Calculated properties

DFT-HSE06 gives the (110) surface of CoCu2 (space group P2/m) (8.5 Å film) (remark: doubtful: the cells may be in different spin or electronic states, so their differences needn't come from the stated change) a work function of 4.28 eV.
r²SCAN+rVV10 gives substitutional Cu on the Fe site (Cu(Fe)) (site 2 of 2) in rhombohedral Fe4Mn3 (space group R3) (1 of 20 replaced) a density of states within about 0.4 eV of the Fermi level of 0.713 states/eV per atom, a spin polarisation near the Fermi level of -60.98 %, a net spin moment of the cell of 106.8 μB and a largest spin moment on one atom of 3.702 μB.
DFT-r2SCAN gives cubic FeBaO3 (space group Pm-3m) a lattice constant a of 3.939 Å. Measurements on FeBaO3 (Pm-3m) find a = 3.97 Å (cubic perovskite, powder).
MACE-MPA-0 (machine-learned potential) predicts that substitutional Ru on the Ti site (Ru(Ti)) in trigonal PdTiGe (space group P31m) (1 of 9 replaced) has a substitution energy of 1.31 eV.
DFT-r2SCAN gives a (11-20)-oriented rhombohedral InY2P surface (space group R-3m) (5.8 Å thin film) a density of states within about 0.2 eV of the Fermi level of 0.776 states/eV per atom.
DFT-PBEsol gives Mg4LaIr2 (space group P42/mnm) a density of states within about 0.4 eV of the Fermi level of 0.396 states/eV per atom, a shear modulus (Hill average) of 30.73 GPa, a Young's modulus (Hill average) of 81.59 GPa, an elastic constant C11 of 107.0 GPa, an elastic constant C12 of 47.32 GPa and an elastic constant C13 of 76.32 GPa.
HISS gives tetragonal magnesium sulfate (space group I41/amd) a computed band gap of 9.23 eV.
mBEEF gives cubic Al5S8 (space group F-43m) a density of states within about 0.4 eV of the Fermi level of 0.417 states/eV per atom.
DFT-HSE06 predicts that a (001)-oriented tetragonal NiPt8 surface (space group I4/mmm) (3.9 Å thin film) has a net moment of 0.38 μB/atom.
r²SCAN+rVV10 gives paramontroseite vanadium dioxide a density of states within about 0.4 eV of the Fermi level of 0.411 states/eV per atom, a spin polarisation near the Fermi level of 99.93 % and a largest spin moment on one atom of 0.919 μB.
DFT-r2SCAN predicts that a neutral Ba vacancy (5-fold site) in Ba2S (space group P4/nmm) (24-atom cell) has a mean outward shift of the defect site's first shell of neighbours of 0.162 Å and a largest shift of a host atom of 0.362 Å.
rVV10 gives substitutional Br on the Te site (Br(Te)) (site 4 of 4) in monoclinic Ga8Te4SeS3 (space group Pm) (1 of 8 replaced) a substitution energy of -0.10 eV.
DFT-r2SCAN predicts that a neutral Mn vacancy (V(Mn)) in a sheet of Mn2GeI6 (36-atom cell, chemical potentials of the pure elements) (remark: not the ground state) has a defect formation energy of 3.18 eV.
r²SCAN+rVV10 predicts that monoclinic WTa3S7Se (space group Cm) has a density of states within about 0.4 eV of the Fermi level of 0.485 states/eV per atom.
r²SCAN+rVV10 predicts that a neutral C vacancy (V(C)) (site 2 of 2) in rhombohedral Ti5C4O (space group R-3m) (40-atom cell, chemical potentials of the pure elements) has a defect formation energy of 1.07 eV.
DFT-r2SCAN gives a neutral C interstitial (C(i)) in tetragonal InRu3Zr2 (space group P4/mmm) (24-atom cell, chemical potentials of the pure elements) a defect formation energy of 0.84 eV.
DFT-HSE06 gives orthorhombic ZrSc2N3 (space group Immm) a computed band gap of 0.00 eV.
GAM gives monoclinic Zn2Cd3TeSe4 (space group Cm) a mean electron mass of 0.06 m_e.
DFT-r2SCAN gives a neutral Pd vacancy (V(Pd)) in orthorhombic Pd2PtSc5 (space group Fmmm) (32-atom supercell) a mean outward shift of the defect site's first shell of neighbours of -0.150 Å and a largest shift of a host atom of 1.273 Å.
MACE-MPA-0 (machine-learned potential) predicts that tetragonal Au7InGe2 (space group I4/mmm) (remark: without LO-TO splitting) has a top optical phonon of 145 cm-1.
DFT-r2SCAN gives a (110)-oriented tetragonal TiZr2Hf2N5 surface (space group I4mm) (4.5 Å thin film) a mean distance to the nearest neighbour of 2.156 Å, a distance between the film's outermost nuclei of 2.400 Å and a shortest distance between two atoms of 2.098 Å.
DFT-HSE06 predicts that Cu substituting for Cd (site 3 of 3) in MgCd5S6 (space group R3) (1 in 20) has a computed widest gap near the Fermi level of 1.288 eV, a computed gap between filled and empty levels of 1.175 eV, a net spin moment of the cell of 1 μB and a largest spin moment on one atom of 0.587 μB.
DFT-r2SCAN predicts that Fe substituting for Ni in MnNiN2 (space group I-42d) (1 in 8) has a lattice constant a of 4.263 Å, a lattice constant c of 8.452 Å, a mean distance from the doped site to its 4 nearest neighbours of 1.822 Å and a change in volume per atom of -0.368 %.
r²SCAN+rVV10 gives substitutional W on the Mo site (W(Mo)) (next to 6 Se) in a sheet of Mo2NbSe4Te2 (1 of 6 replaced) (remark: doubtful: the cells may differ in a second way, such as a distortion that only some of them made, so their differences needn't come from the stated change) a substitution energy of 0.37 eV.